{"compound": "Sc₂PBi", "space_group": "No. 194", "system": "at 1.5 GPa", "method": "vdW-DF-cx", "remark": "without LO-TO splitting", "highest phonon wavenumber at q = 0 (without LO–TO splitting) [cm-1]": 339}
{"compound": "CdZn₅S₄Se₂", "space_group": "No. 156", "method": "Stillinger-Weber (force field)", "remark": "without LO-TO splitting", "highest phonon wavenumber at q = 0 (without LO–TO splitting) [cm-1]": 455}
{"compound": "Mn", "space_group": "No. 166", "system": "(0001) plane strained biaxially by +2%", "method": "r²SCAN", "remark": "without LO-TO splitting", "highest phonon wavenumber at q = 0 (without LO–TO splitting) [cm-1]": 288}
{"compound": "LaAuZnAl₂", "space_group": "No. 119", "method": "GGA-PBEsol", "remark": "without LO-TO splitting", "highest phonon wavenumber at q = 0 (without LO–TO splitting) [cm-1]": 357}
{"compound": "Ga4Al2N3P3", "space_group": "C222", "method": "MACE-MPA-0 (machine-learned potential)", "remark": "without LO-TO splitting", "highest phonon wavenumber at q = 0 (without LO–TO splitting) [cm-1]": 481}
{"compound": "ScRh2Ag", "space_group": "P4/mmm", "method": "PET-OMat-S (machine-learned potential)", "remark": "without LO-TO splitting", "highest phonon wavenumber at q = 0 (without LO–TO splitting) [cm-1]": 218}
{"compound": "IrIn₆", "space_group": "No. 123", "system": "at 4 GPa", "method": "r²SCAN", "remark": "without LO-TO splitting", "highest phonon wavenumber at q = 0 (without LO–TO splitting) [cm-1]": 176}
{"compound": "CsCuC₂", "space_group": "No. 123", "method": "B3LYP+SOC", "remark": "without LO-TO splitting", "highest phonon wavenumber at q = 0 (without LO–TO splitting) [cm-1]": 2021, "measured": "CsCuC2 (P42/mmc): highest zone-centre phonon 1945 cm⁻¹ (powder, Raman)"}
{"compound": "huanzalaite (MgWO₄)", "method": "HSE", "remark": "without LO-TO splitting", "highest phonon wavenumber at q = 0 (without LO–TO splitting) [cm-1]": 941, "measured": "highest zone-centre phonon 917 cm⁻¹ (Raman spectroscopy)"}
{"compound": "Sr₂HfS₄", "space_group": "No. 55", "system": "+1% [010] uniaxial strain", "method": "GGA-PBEsol", "remark": "without LO-TO splitting", "highest phonon wavenumber at q = 0 (without LO–TO splitting) [cm-1]": 330}
{"compound": "Rb₂CuAgZn₂Se₄", "space_group": "No. 12", "method": "GGA-PBEsol", "remark": "without LO-TO splitting", "highest phonon wavenumber at q = 0 (without LO–TO splitting) [cm-1]": 314}
{"compound": "Mn₃Ag₃O₄", "space_group": "No. 166", "method": "GGA-PBEsol", "remark": "not the ground state; without LO-TO splitting", "highest phonon wavenumber at q = 0 (without LO–TO splitting) [cm-1]": 577}
{"compound": "B11 TiAg", "space_group": "No. 129", "method": "LDA", "remark": "without LO-TO splitting", "highest phonon wavenumber at q = 0 (without LO–TO splitting) [cm-1]": 308}
{"compound": "PtCl₃I", "space_group": "No. 12", "system": "ε_biax = +2.4% in the (001) plane, all other strains zero", "method": "r²SCAN+D3(BJ)", "remark": "doubtful; without LO-TO splitting", "highest phonon wavenumber at q = 0 (without LO–TO splitting) [cm-1]": 326}
{"compound": "Zn₂Hg₄STe₅", "space_group": "No. 156", "method": "GGA-PBEsol", "remark": "without LO-TO splitting", "highest phonon wavenumber at q = 0 (without LO–TO splitting) [cm-1]": 297}
{"compound": "VIr", "space_group": "No. 123", "system": "same cell size and shape as VNi", "method": "LDA", "remark": "without LO-TO splitting", "highest phonon wavenumber at q = 0 (without LO–TO splitting) [cm-1]": 368}
{"compound": "La₂Au", "space_group": "No. 164", "method": "r²SCAN", "remark": "without LO-TO splitting", "highest phonon wavenumber at q = 0 (without LO–TO splitting) [cm-1]": 102}
{"compound": "Hg₄Se₃S", "space_group": "No. 38", "system": "-4.5% [010] uniaxial strain", "method": "MACE-MPA-0 (machine-learned potential)", "remark": "without LO-TO splitting", "highest phonon wavenumber at q = 0 (without LO–TO splitting) [cm-1]": 214}
{"compound": "2H-SnS₂", "space_group": "No. 164", "system": "+0.8% [112̄0] uniaxial strain", "method": "r²SCAN+D3(BJ)", "remark": "without LO-TO splitting", "highest phonon wavenumber at q = 0 (without LO–TO splitting) [cm-1]": 343, "measured": "unstrained SnS2 (P-3m1): highest zone-centre phonon 339 cm⁻¹ (single crystal, room-temperature far-infrared reflectivity)"}
{"compound": "Ti₄NbV₃Si₄", "space_group": "No. 121", "method": "r²SCAN", "remark": "without LO-TO splitting", "highest phonon wavenumber at q = 0 (without LO–TO splitting) [cm-1]": 409}
{"compound": "2H-SiC", "space_group": "P63mc", "system": "-0.75% biaxial strain in the (11-20) plane", "method": "r²SCAN", "remark": "without LO-TO splitting", "highest phonon wavenumber at q = 0 (without LO–TO splitting) [cm-1]": 864, "measured": "unstrained SiC (3-layer polytype, F-43m): highest zone-centre phonon 795 cm⁻¹ (Raman)"}
{"compound": "Zr₂P₂TeSe", "space_group": "No. 44", "method": "PET-OMat-S (machine-learned potential)", "remark": "without LO-TO splitting", "highest phonon wavenumber at q = 0 (without LO–TO splitting) [cm-1]": 296}
{"compound": "L21 MnPd₂In", "method": "HSE", "remark": "without LO-TO splitting", "highest phonon wavenumber at q = 0 (without LO–TO splitting) [cm-1]": 182}
{"compound": "CaTiCu₂", "space_group": "No. 123", "method": "GGA-PBEsol", "remark": "without LO-TO splitting", "highest phonon wavenumber at q = 0 (without LO–TO splitting) [cm-1]": 213}
{"compound": "Pd₅Pt", "space_group": "No. 123", "method": "HSE", "remark": "doubtful: it relaxed to a cell whose proportions differ from the given one's by over 8%; without LO-TO splitting", "highest phonon wavenumber at q = 0 (without LO–TO splitting) [cm-1]": 222}
{"compound": "ZrFe₅", "space_group": "No. 216", "system": "at 5 GPa", "method": "CHGNet 0.3.0 (machine-learned potential)", "remark": "without LO-TO splitting", "highest phonon wavenumber at q = 0 (without LO–TO splitting) [cm-1]": 286}
{"compound": "Ga₂AlNP₂", "space_group": "No. 156", "system": "(0001) plane strained biaxially by +3%", "method": "r²SCAN", "remark": "without LO-TO splitting", "highest phonon wavenumber at q = 0 (without LO–TO splitting) [cm-1]": 695}
{"compound": "NbRh₂Cu", "space_group": "No. 225", "method": "SevenNet-l3i5 (machine-learned potential)", "remark": "without LO-TO splitting", "highest phonon wavenumber at q = 0 (without LO–TO splitting) [cm-1]": 165}
{"compound": "Ta₂NbWRu₂", "space_group": "No. 65", "system": "at 10 GPa", "method": "GGA-PBEsol", "remark": "without LO-TO splitting", "highest phonon wavenumber at q = 0 (without LO–TO splitting) [cm-1]": 258}
{"compound": "Sc₂CuAgSn₂S₆", "space_group": "No. 8", "system": "-1% [100] uniaxial strain", "method": "GGA-PBEsol", "remark": "without LO-TO splitting", "highest phonon wavenumber at q = 0 (without LO–TO splitting) [cm-1]": 360}
{"compound": "Ca₂AuAg", "space_group": "No. 123", "method": "LDA", "remark": "without LO-TO splitting", "highest phonon wavenumber at q = 0 (without LO–TO splitting) [cm-1]": 209}
{"compound": "Rh3PtAl4", "space_group": "Pmmm", "method": "PET-OMat-S (machine-learned potential)", "remark": "without LO-TO splitting", "highest phonon wavenumber at q = 0 (without LO–TO splitting) [cm-1]": 319}